formula, symmetry, case, experiment, functional, remark, result
RhCuAl2 intermetallic, "P3m1, #156", at the lattice parameters of AgCuAl2, -, DFT (r2SCAN), -, average Fermi velocity 5.693 10⁵ m/s; direction-averaged ωp 6.403 eV; in-plane Drude plasma frequency 6.369 eV; unscreened plasma frequency along c 6.471 eV; direction-averaged ρλ 8.637 10⁻¹⁶ Ω m²; (ρλ)_ab 8.233 10⁻¹⁶ Ω m²
lithium zinc antimonide (LiZnSb), "P4/nmm, #129", -, -, SevenNet-0 (machine-learned potential), -, C44 7.79 GPa; polycrystalline Poisson's ratio ν (Hill average) 0.400; vL (polycrystal) 2.947 km s⁻¹; isotropic aggregate VS 1.204 km s⁻¹; elastic Debye temperature θD 145.8 K
wurtzite zinc(II) sulfide, "P63mc, #186", pressurized to 5 GPa, "ZnS (P63mc) at ambient pressure: hole mass 1.4 m_e (along c, top)", DFT (PBE), -, hole conductivity effective mass (directional harmonic mean) 0.448 m_0
TiC2, P6/mmm, on the lattice of TiB2, -, DFT (PBE), -, average DOS within approximately ±0.2 eV of the Fermi level 0.402 states/eV per atom; average Fermi velocity 6.564 10⁵ m/s
rock-salt NbC, Fm-3m, at 5 GPa, "NbC (Fm-3m) at ambient pressure: zone-centre TO phonon 17 THz (zone-centre optical mode, TO and LO not distinguished)", PET-OMAD-S (machine-learned potential), without LO-TO splitting, highest Γ-point phonon frequency 540 cm-1
rock-salt strontium telluride, -, pressurized to 0.5 GPa, -, MS2, -, average volume per atom 37.0 Å^3/atom
stishovite (silicon dioxide), "P42/mnm, #136", pressurized to 2 GPa, SiO2 (P42/mnm) at ambient pressure: volume 7.75 Å³/atom (diffraction), BKS (force field), -, average volume per atom 7.6 Å^3/atom
CdCl2-type CdBr2, R-3m, at 4 GPa, -, PBE+D3(BJ), -, lowest Γ-point phonon frequency excluding acoustic modes (imaginary reported as negative) 91.91 cm-1; mean phonon thermal conductivity κph at a temperature of 300 K 2.792 W/mK; in-plane (⊥ c) lattice thermal conductivity at 300 K 3.007 W/mK; lattice thermal conductivity in the c direction at 300 K 2.362 W/mK; average lattice thermal conductivity of the isotopically pure crystal at 300 K 2.807 W/mK
zirconium molybdenum nitride (ZrMoN), "P3m1, #156", -, -, DFT (PBEsol), -, E_f -0.86 eV/atom
B2 ZrRu, "Pm-3m, #221", "+3% biaxial strain in (001), no Poisson relaxation", -, WC, -, average DOS within approximately ±0.2 eV of the Fermi level 0.326 states/eV per atom; E_strained − E_unstrained 42.38 meV atom⁻¹; mean in-plane stress σ∥ (positive = tensile) 12.31 GPa
defect chalcopyrite zinc gallium telluride, "I-4, #82", -, "band gap 1.35 eV (defect chalcopyrite, 298 K, structure uncertain)", DFT (PBE), -, theoretical min. direct gap 1.026 eV
In2AlP3, Imm2, -, -, DFT (PBEsol), -, average volume per atom 23.6 Å^3/atom